DFT results

Calculations on hexagonal GaAlB2N4 (P-6m2) with rev-vdW-DF2 yield a lattice constant a of 2.911 Å, a lattice constant c of 12.78 Å, a density of 3.087 g/cm³ and a mean distance to the nearest neighbour of 1.681 Å.
With DFT (PBEsol), we obtain for monoclinic La2Mn3Ir3Ge4 (P2/m) (+0.75% (001) biaxial strain) a lattice constant a of 5.505 Å, a lattice constant b of 7.731 Å, a lattice constant c of 5.475 Å, a density of 10.68 g/cm³, a mean distance to the nearest neighbour of 2.601 Å and a shortest distance from Ge to its first shell of neighbours of 2.465 Å.
Calculations on monoclinic ScZrMn12P7 (Pm) with DFT (PBE) yield a lattice constant a of 9.159 Å, a lattice constant b of 3.550 Å, a lattice constant c of 9.166 Å and a β of the conventional cell of 119.7 °.
Calculations on tetragonal Ti3NbN4 (I4/mmm) (+1% (110) biaxial strain) with DFT (PBE) yield a lattice constant a of 4.305 Å, a lattice constant c of 8.674 Å, a density of 6.045 g/cm³, a mean distance to the nearest neighbour of 2.144 Å, a shortest distance from Ti to its first shell of neighbours of 2.130 Å and a longest distance from Ti to its first shell of neighbours of 2.169 Å.
Calculations on AlGa3O6 (R3) (-2% biaxial strain in the (0001) plane) with DFT (PBE) yield a lattice constant a of 4.896 Å, a lattice constant c of 13.67 Å, a density of 5.831 g/cm³, a mean distance to the nearest neighbour of 1.904 Å, a shortest distance from Al to its first shell of neighbours of 1.876 Å and a longest distance from Al to its first shell of neighbours of 1.970 Å.
With PBE+U, we obtain for cubic Mn2Nb2O7 (Fd-3m) a lattice constant a of 10.40 Å.
With DFT (r2SCAN), we obtain for orthorhombic Sc4InN5 (Immm) a lattice constant a of 3.211 Å, a lattice constant b of 4.533 Å, a lattice constant c of 15.99 Å, a density of 5.205 g/cm³ and a mean distance to the nearest neighbour of 2.236 Å.
With DFT (PBE), we obtain for monoclinic MnFe3 (C2/m) (2 GPa) (remark: doubtful) a lattice constant a of 8.283 Å, a lattice constant b of 2.475 Å, a lattice constant c of 4.344 Å, a density of 8.413 g/cm³, a mean distance to the nearest neighbour of 2.475 Å and a shortest distance from Fe to its first shell of neighbours of 2.475 Å.
With DFT (PBE), we obtain for Tb3NiSi2Ge (Pnma) a lattice constant a of 12.58 Å, a lattice constant b of 4.226 Å and a lattice constant c of 10.61 Å.
Calculations on hexagonal iron monoselenide (-1.5% (0001) biaxial strain) with DFT (PBE) yield a lattice constant a of 3.770 Å, a lattice constant c of 5.071 Å, a density of 7.175 g/cm³, a mean distance to the nearest neighbour of 2.519 Å, a shortest distance from Fe to its first shell of neighbours of 2.519 Å and a longest distance from Fe to its first shell of neighbours of 2.535 Å. As measured, unstrained FeSe (NiAs type, P63/mmc) has a = 3.617, c = 5.88 Å. As measured, unstrained FeSe (hexagonal, P63/mmc) has a density of 6.7 g/cm³ (298 K).
With DFT (PBE), we obtain for cubic barium zirconium oxide a lattice constant a of 4.231 Å, a density of 6.062 g/cm³, a mean distance to the nearest neighbour of 2.291 Å, a shortest distance from O to its first shell of neighbours of 2.116 Å and a longest distance from O to its first shell of neighbours of 2.116 Å. Experimentally, BaZrO3 (Pm-3m) has a = 4.19 Å and a density of 6.26 g/cm³ (pycnometry).
With DFT (PBEsol), we obtain for tetragonal TiMoIr3Co3 (P-4m2) a lattice constant a of 3.712 Å, a lattice constant c of 7.403 Å, a density of 14.60 g/cm³, a mean distance to the nearest neighbour of 2.598 Å, a shortest distance from Ir to its first shell of neighbours of 2.583 Å and a longest distance from Ir to its first shell of neighbours of 2.660 Å.
With DFT (PBEsol), we obtain for kappa-phase Hf9W4S (-1% (0001) biaxial strain) a lattice constant a of 8.498 Å, a lattice constant c of 8.571 Å, a density of 14.71 g/cm³, a mean distance to the nearest neighbour of 2.695 Å, a shortest distance from Hf to its first shell of neighbours of 2.633 Å and a longest distance from Hf to its first shell of neighbours of 3.212 Å.
Calculations on rhombohedral NaVSe2 (R-3m) with DFT (PBEsol) yield a lattice constant a of 3.708 Å, a lattice constant c of 20.41 Å, a density of 4.754 g/cm³ and a mean distance to the nearest neighbour of 2.649 Å. As measured, it has a = 3.735 Å and a density of 4.63 g/cm³ (type II, NaCrS2 type, 300 K, X-ray density, X-ray diffraction).
Calculations on tetragonal TmNi9Sn2 (P4/mbm) with DFT (PBE) yield a lattice constant a of 8.171 Å and a lattice constant c of 4.854 Å.
Calculations on cubic Ti3AlN (Pm-3m) with DFT (PBEsol) yield a lattice constant a of 4.092 Å, a density of 4.475 g/cm³ and a mean distance to the nearest neighbour of 2.215 Å. In experiments on it, a = 4.112 Å (cubic).
With DFT (PBE), we obtain for cubic perovskite SrTaO3 (Pm-3m) a lattice constant a of 4.066 Å, a density of 7.823 g/cm³ and a mean distance to the nearest neighbour of 2.201 Å. Measurements on SrTaO3 (Pm-3m) find a = 4.05 Å (film, 74 nm, FFT of cross-sectional TEM image).
With DFT (PBEsol), we obtain for C15 ZrZn2 (Fd-3m) a lattice constant a of 7.286 Å, a density of 7.624 g/cm³, a mean distance to the nearest neighbour of 2.724 Å, a shortest distance from Zr to its first shell of neighbours of 3.021 Å and a longest distance from Zr to its first shell of neighbours of 3.155 Å. Experimentally, it has a = 7.41 Å (cubic) and a density of 7.16 g/cm³ (cubic).
With DFT (PBEsol), we obtain for L10 iron palladium a lattice constant a of 2.665 Å, a lattice constant c of 3.710 Å, a density of 10.22 g/cm³ and a mean distance to the nearest neighbour of 2.644 Å. In the lab, FePd (P4/mmm) shows a = 2.73, c = 3.73 Å (L1_0, small primitive tetragonal cell).
Calculations on monoclinic Th2Sb2TeSe (P21/m) (3 GPa) with DFT (r2SCAN) yield a lattice constant a of 8.662 Å, a lattice constant b of 4.306 Å, a lattice constant c of 8.873 Å, a density of 9.174 g/cm³, a mean distance to the nearest neighbour of 3.091 Å and a mean distance from the Te site to its 5 nearest neighbours of 3.236 Å.
Calculations on trigonal Sc3C2F (P-3m1) (P3m1 site ordering, fraction of unlike pairs = 33%) with DFT (r2SCAN) yield a lattice constant a of 3.337 Å, a lattice constant c of 8.232 Å, a density of 3.721 g/cm³ and a mean distance to the nearest neighbour of 2.281 Å.
With DFT (PBEsol), we obtain for rhombohedral SnSiGe2 (R3m) (uniaxially strained by -1.2% along [0001]) a lattice constant a of 4.127 Å, a lattice constant c of 40.06 Å, a density of 4.924 g/cm³, a mean distance to the nearest neighbour of 2.468 Å, a shortest distance from Sn to its first shell of neighbours of 2.571 Å and a longest distance from Sn to its first shell of neighbours of 2.631 Å.
Calculations on trigonal SnW2MoS8 (P3m1) (uniaxially strained by -1% along [11-20]) with r²SCAN+D3(BJ) yield a lattice constant a of 3.269 Å, a lattice constant c of 24.61 Å, a density of 6.155 g/cm³, a mean distance to the nearest neighbour of 2.441 Å, a shortest distance from W to its first shell of neighbours of 2.422 Å and a longest distance from W to its first shell of neighbours of 2.432 Å.
With r²SCAN+D3(BJ), we obtain for HfPtS2Se2 (P3m1) a lattice constant a of 3.647 Å, a lattice constant c of 23.23 Å, a density of 7.393 g/cm³, a mean distance to the nearest neighbour of 2.507 Å, a shortest distance from S to its first shell of neighbours of 2.423 Å and a longest distance from S to its first shell of neighbours of 2.533 Å.